DFT results

DFT-r2SCAN run on MgFe3V2O8 [C2/m] finished: cell volume per atom = 10.4 A^3/atom
r2SCAN+rVV10 run on LaTeI [Pnma], no spin finished: cell volume per atom = 35.1 A^3/atom
DFT-HSE06 run on TlInThF6 [No. 6] finished: cell volume per atom = 18.6 A^3/atom
DFT-r2SCAN run on Na2ZrGe2O7 [No. 2] finished: cell volume per atom = 13.4 A^3/atom
DFT-r2SCAN run on CaBe(CO3)2 [No. 122] finished: cell volume per atom = 10.9 A^3/atom
r2SCAN+rVV10 run on LaRhAs [No. 109] finished: cell volume per atom = 21.8 A^3/atom; vs observed: volume 21.84 Å³/atom (diffraction)
r2SCAN+U run on PbMnO(BO3) [No. 62] finished: cell volume per atom = 12.5 A^3/atom; vs observed: volume 12.30 Å³/atom (299 K, diffraction)
DFT-r2SCAN run on V3GeN [No. 63] finished: cell volume per atom = 11.7 A^3/atom
DFT-r2SCAN run on wurtz-stannite Ag2CdGeS4 finished: cell volume per atom = 23.0 A^3/atom
DFT-r2SCAN run on BaCu2Ge2 [P4/nmm] finished: cell volume per atom = 20.0 A^3/atom
HSEsol run on RbCdP [P4/nmm] finished: cell volume per atom = 26.7 A^3/atom
r2SCAN+rVV10 run on CsBaAu3 [No. 221] finished: cell volume per atom = 44.9 A^3/atom
DFT-r2SCAN run on La2Be2TiO7 [P-421m] finished: cell volume per atom = 12.4 A^3/atom
DFT-r2SCAN run on KAgBi2O4 [No. 12] finished: cell volume per atom = 19.8 A^3/atom
r2SCAN+rVV10 run on RbMn4AsTe3 [Cmcm] finished: cell volume per atom = 31.3 A^3/atom
HSEsol run on Cs2HgAs2 [Pbcn] finished: cell volume per atom = 43.1 A^3/atom